Calculated properties

[DFT (LDA)] Cu2InGaO4 (P-3m1): calculated electronic band gap = 0.48 eV
[GW (G0W0@LDA)] HfSSe (P2/m), -1% axial strain in the [001] direction: calculated electronic band gap = 0.87 eV
[LDA (VWN)] NiBi2S2Te2, two-dimensional crystal: average DOS within approximately ±0.2 eV of the Fermi level = 0.688 states/eV per atom, near-E_F spin polarization = -10.26 %, highest spin magnetic moment among all atomic sites = 0.752 Bohr magnetons
[DFT-PBE] Pt3Pb2TeS (R3m), -1% axial strain in the [0001] direction: average strain perpendicular to the loading direction = 0.575 %
[MACE-MPA-0 (machine-learned potential)] Sr2LaTaN4 (C2/m): E_f = -1.07 eV per atom
[DFT-r2SCAN] Mo3Ru6Ni (P3m1): average DOS within approximately ±0.2 eV of the Fermi level = 1.013 states/eV per atom
[DFT-PBE] KNiP3O9 (R3): E_f = -2.00 eV per atom
[DFT-PBEsol] Co3Au3Sn2 (P-6m2), +3% biaxial strain in the (0001) plane: cell volume per atom = 16.0 Å³/atom
[DFT-PBEsol] In2Ga3AlSb6 (P3m1): ρ_calc = 5.398 g/cm^3, average nearest-neighbour interatomic distance = 2.677 Å, a-axis length = 4.425 Å, unit-cell edge length c = 21.70 Å, average distance from the Sb site to its 4 nearest neighbors = 2.712 Å
[vdW-DF-cx] Cs2FBr (R-3m) (remark: without LO-TO splitting): highest Γ-point phonon frequency = 171 cm-1
[DFT-PBEsol] AlScTa2O8 (P2), +3% uniaxial strain along [001], other dimensions held: hole effective mass (harmonic mean over directions) = 2.027 m₀, E(ε) − E(0) = 9.855 meV/atom, σ (uniaxial, tension positive) = 10.03 GPa
[DFT-PBEsol] SnO, two-dimensional crystal, biaxial in-plane strain ε = +1.5%: E_vac − E_CBM = 2.62 eV
[GFN1-xTB (tight binding)] SnPb3Te4 (Pm-3m): G_VRH = 54.89 GPa, Young's modulus (Voigt–Reuss–Hill average) = 139.4 GPa, C11 = 340.6 GPa, C12 = -18.52 GPa, C44 = 17.52 GPa, polycrystalline Poisson's ratio ν (Hill average) = 0.270
[DFT-r2SCAN] Hf3ZrO8 (P-42m) (remark: without LO-TO splitting): highest Γ-point phonon frequency = 729 cm-1
[DFT-PBEsol] AuCuIn8 (C222), biaxially strained by -1.5% in the (001) plane: longest Cu bond length in the first coordination shell = 2.726 Å, (001) out-of-plane strain = 1.320 %
[PET-MAD-S 1.6 (machine-learned potential)] rock-salt LiCl (Fm-3m), -2% biaxial strain in the (001) plane: E(ε) − E(0) = 3.110 meV/atom, mean in-plane stress (negative in compression) = -1.550 GPa
[DFT-PBE] Cd2Zn3Se4Te (Imm2), biaxially strained by -3% in the (001) plane: a-axis length = 4.102 Å, unit-cell edge length b = 4.121 Å, unit-cell edge length c = 31.27 Å, ρ_calc = 5.430 g/cm^3, average nearest-neighbour interatomic distance = 2.554 Å, shortest center-to-vertex distance in the Cd coordination polyhedron = 2.655 Å
[DFT-r2SCAN] Rh3Si2Se2 (R-3m): cell volume per atom = 16.2 Å³/atom
[PBE+D3(BJ)] InGa3Se3S (P3m1), biaxially strained by +1% in the (0001) plane: average electron effective mass = 0.11 m₀
[PET-MAD-S 1.6 (machine-learned potential)] RuCuAl (F-43m): G_VRH = 6.38 GPa, Young's modulus (Voigt–Reuss–Hill average) = 18.88 GPa, C11 = 160.1 GPa, C12 = 149.7 GPa, C44 = 7.29 GPa, polycrystalline Poisson's ratio ν (Hill average) = 0.479
[DFT-PBEsol] Al2SiO5 (Pnnm), +1.5% axial strain in the [001] direction: cell volume per atom = 10.8 Å³/atom; vs observed: unstrained Al2SiO5 (Pnnm): volume 10.70 Å³/atom (298 K, diffraction)
[B3LYP] Sn2GeSiO8 (Cmm2): calculated electronic band gap = 3.62 eV
[HSE06@PBE] GaAlN2 (P3m1): calculated electronic band gap = 4.07 eV
[DFT-PBE] CdSn3O4, two-dimensional crystal: a-axis length = 4.249 Å, unit-cell edge length b = 7.425 Å, average nearest-neighbour interatomic distance = 2.196 Å, thickness excluding van der Waals radii = 2.299 Å
[PBE+D3(BJ)] Bi4Te3SSe2 (Pm), -1% axial strain in the [001] direction: E(ε) − E(0) = 0.313 meV/atom, σ (uniaxial, tension positive) = -0.318 GPa
[PET-MAD-S 1.6 (machine-learned potential)] InGaP2 (P3m1): cell volume per atom = 22.9 Å³/atom
[SCAN] wurtzite BeTe, +0.75% axial strain in the [11-20] direction: E(ε) − E(0) = 0.420 meV/atom, σ (uniaxial, tension positive) = 0.812 GPa
[DFT (LDA)] MgZnO2 (P-4m2), +3.6% shear strain between [100] and [001]: lowest zone-center optical phonon frequency (negative if imaginary) = 185.4 cm-1, ε_∞ (isotropic average) = 3.715, mean long-wavelength refractive index = 1.927
[DFT-r2SCAN] PTeSbSe2, two-dimensional crystal, fixed PTeAsSe2 cell: calculated electronic band gap = 0.44 eV
[DFT-PBE] HfNbTiO6 (Imm2): E_f = -2.81 eV per atom
[HSE06@PBE] In3GaSe4, two-dimensional crystal, biaxial in-plane strain ε = +4%: calculated electronic band gap = 1.60 eV
[DFT-PBEsol] Cd2ZnS3 (P3m1) (remark: doubtful): ε_∞ (isotropic average) = 6.364, mean long-wavelength refractive index = 2.523